Simulation summary

| compound | symmetry | case | method | remark | result | measured |
|---|---|---|---|---|---|---|
| Cr2Se2Te2Ti | Cm, no. 8 | -1.5% [100] uniaxial strain, lateral dimensions fixed | SOGGA11 | - | density of states within about 0.2 eV of the Fermi energy 0.617 states/eV per atom; spin polarization near the Fermi level 41.27 %; largest local spin magnetic moment μ_spin 3.066 μB | - |
| BiInNiPd3 | P3m1, no. 156 | - | DFT-LDA | - | density of states within about 0.2 eV of the Fermi energy 0.579 states/eV per atom | - |
| Hf2OZr | Cc, no. 9 | +1% (001) biaxial strain, out-of-plane dimension fixed | DFT (PBEsol) | - | density of states within about 0.2 eV of the Fermi energy 0.359 states/eV per atom; strain energy 3.720 meV per atom; direction-averaged in-plane stress σip (positive for tension) 3.425 GPa | - |
| AgCrNb2 | P4/mmm, no. 123 | - | vdW-DF3-opt2 | - | density of states within about 0.2 eV of the Fermi energy 1.050 states/eV per atom; average electron speed at the Fermi level 2.555 10⁵ m/s | - |
| MnGaAl3 | Imma | +1.5% biaxial strain in the (001) plane, other dimensions held | optPBE-vdW | - | density of states within about 0.2 eV of the Fermi energy 0.414 states/eV per atom; spin polarization near the Fermi level 0.93 %; largest local spin magnetic moment μ_spin 0.699 μB | - |
| RhTi5 | C2/m, no. 12 | +2.25% shear, axes [001] and [010] | r2SCAN meta-GGA | - | density of states within about 0.2 eV of the Fermi energy 1.330 states/eV per atom; strain energy 1.684 meV per atom; shear stress σs 1.494 GPa | - |
| SnW3 | Pm-3n, no. 223 | - | SG4 | - | density of states within about 0.2 eV of the Fermi energy 0.534 states/eV per atom | - |
| Fe6PtPdNi2 | P4mm | - | DFT (PBEsol) | - | density of states within about 0.2 eV of the Fermi energy 0.802 states/eV per atom; spin polarization near the Fermi level -44.28 %; arithmetic mean of the Voigt and Reuss shear moduli 84.23 GPa; E_Hill 222.1 GPa; elastic constant C11 343.6 GPa; elastic constant C12 98.69 GPa | - |
| CoPt3 | Pmmn, no. 59 | - | DFT (PBEsol) | - | density of states within about 0.2 eV of the Fermi energy 1.280 states/eV per atom; spin polarization near the Fermi level -43.44 %; largest local spin magnetic moment μ_spin 2.077 μB | CoPt3 (Pm-3m): ordered moment 1.64 μB (for Co, polarized neutron diffraction) |
| InNi2PdSb | P3m1, no. 156 | +2% equibiaxial strain in (0001) | LAK | - | density of states within about 0.2 eV of the Fermi energy 0.513 states/eV per atom | - |
| Mo2NiPt | Pmm2, no. 25 | P = 6 GPa | r2SCAN meta-GGA | - | density of states within about 0.2 eV of the Fermi energy 0.749 states/eV per atom; average electron speed at the Fermi level 3.541 10⁵ m/s | - |
| zinc-blende TaN | F-43m | - | TPSS | - | density of states within about 0.2 eV of the Fermi energy 0.674 states/eV per atom; average electron speed at the Fermi level 3.968 10⁵ m/s; energy relative to the WC-type phase 591.7 meV per atom | - |
| A15 SiV3 | - | uniaxial strain ∥ [111]: +1.5% | optB86b-vdW | - | density of states within about 0.2 eV of the Fermi energy 1.523 states/eV per atom | - |
| AlRu6Ti | Pmm2, no. 25 | - | vdW-DF-C09 | - | density of states within about 0.2 eV of the Fermi energy 0.973 states/eV per atom | - |
| Hf2S | P63/mmc, no. 194 | uniaxial strain ∥ [1-100]: -0.8% | HSE12s+SOC | doubtful | density of states within about 0.2 eV of the Fermi energy 0.377 states/eV per atom | - |
| BLa2Pd4Pt2 | I4/mmm, no. 139 | - | TPSS | - | density of states within about 0.2 eV of the Fermi energy 0.434 states/eV per atom | - |